According to PET-OMat-S (machine-learned potential), MgCdSn2P4 in I-4 has a C44 of 39.95 GPa, a Hill-averaged Poisson ratio of 0.277, a longitudinal wave velocity of the polycrystalline aggregate of 4.854 km s⁻¹, an aggregate shear-wave velocity VS of 2.698 km s⁻¹ and a Debye temperature from elastic constants of 302.6 K.
At the DFT (LDA) level, NbTaRb2O6 in P4/mmm (remark: doubtful) shows a hole effective mass (harmonic mean over directions) of 1.323 mₑ.
At the PET-OMat-S+D3(BJ) (machine-learned potential) level, Sc4InN5 in C2/m (-1.6% uniaxial strain along [001]) shows a volume per atom of 11.4 Å³/atom.
According to DFT-PBEsol, PbGeAs2 in R3m has a heat of formation of 0.20 eV/atom.
According to PBEsol+D3(BJ), InCuLi2 in Fm-3m has a volume per atom of 13.6 Å³/atom.
According to DFT-PBE, monoclinic zirconium(IV) oxide in P2_1/c (+1% uniaxial deformation along [010]) has a computed minimum direct band gap of 3.738 eV. In experiments on unstrained ZrO2 (monoclinic, P21/c), the smallest direct gap is 5.3 eV (electron energy loss spectroscopy).
At the r2SCAN+rVV10 level, low cristobalite (silicon(IV) oxide) (at 1.5 gigapascals) (remark: without LO-TO splitting) shows a maximum zone-center phonon frequency (no LO-TO splitting) of 1169 cm-1. In experiments on SiO2 (P41212) at ambient pressure, the highest zone-centre phonon is 1196 cm⁻¹ (powder, infrared spectroscopy).
According to DFT-PBE, a free-standing 2D crystal of GeSb2Se4 (remark: without LO-TO splitting) has a maximum zone-center phonon frequency (no LO-TO splitting) of 212 cm-1.
According to r2SCAN+rVV10, Ni2CoSi6 in P-3m1 (under biaxial strain of -3% in the (0001) plane) has a volume per atom of 12.1 Å³/atom.
According to PET-OMAD-S+D3(BJ) (machine-learned potential), SnCdBr6 in R3 has a C44 of 7.42 GPa and a Hill-averaged Poisson ratio of 0.273.
At the DFT-r2SCAN level, RuIrGeSi in Pmn2_1 shows a computed band-gap energy of 0.00 eV.
According to DFT-PBEsol, ilmenite-type MnSnO3 in R-3 (remark: doubtful: it includes the strain energy of another functional's geometry) has a heat of formation of -1.60 eV/atom.